DFT results

compound & symmetry & system & theory & remark & incompressibility [GPa] & experimental value \\
\hline
W2MoPd3Si3 & I4mm & - & PET-MAD-S 1.6 (machine-learned potential) & doubtful: it relaxed to a cell whose proportions differ from the given one's by over 8% & 214 & - \\
zirconium silicon selenide & P4/nmm, No. 129 & - & r²SCAN & - & 106 & bulk modulus 80 GPa (tetragonal P4/nmm, 298 K, Birch-Murnaghan fit, B0' = 16, high-pressure synchrotron XRD) \\
cubic BaSnO3 & Pm-3m & - & DFT-LDA & - & 164 & bulk modulus 176 GPa (cubic perovskite, powder, 300 K, high-pressure synchrotron x-ray diffraction) \\
Fe$_{4}$Pd & R-3m, No. 166 & - & MACE-MPA-0 (machine-learned potential) & - & 161 & - \\
CsCl-type AuZn & - & - & GGA-PBE & - & 119 & bulk modulus 122 GPa (neutron scattering in a pressure cell) \\
GaAlP$_{2}$ & P3m1, No. 156 & lattice parameters set to GaAlAs$_{2}$ values & GGA-PBE & - & 43 & - \\
GaScSi2O7 & C2 & - & GGA-PBE & - & 160 & - \\
CoCu$_{2}$Al & P2/m, No. 10 & - & GGA-PBE & - & 146 & - \\
Zn2SnGeO6 & R3 & - & SevenNet-0 (machine-learned potential) & - & 146 & - \\
HfZrO4 & Cmmm & - & GGA-PBEsol & - & 220 & - \\
NiCoIrAl$_{3}$ & P4mm, No. 99 & - & PET-OMat-S (machine-learned potential) & - & 183 & - \\
Sn$_{3}$BrI$_{5}$ & P3m1, No. 156 & lattice parameters set to Ge$_{3}$BrI$_{5}$ values & rVV10 & - & 34 & - \\
CoPdNi$_{2}$ & I-4m2, No. 119 & - & PET-OMat-S (machine-learned potential) & - & 172 & - \\
Li$_{2}$Al$_{4}$PtNi & R-3m, No. 166 & - & PET-OMat-S (machine-learned potential) & - & 112 & - \\
RuPtPdNi & Pmmm & - & PET-OMat-S (machine-learned potential) & - & 219 & - \\
Sc$_{2}$RuBiO$_{6}$ & R3, No. 146 & - & MACE-MPA-0 (machine-learned potential) & - & 138 & - \\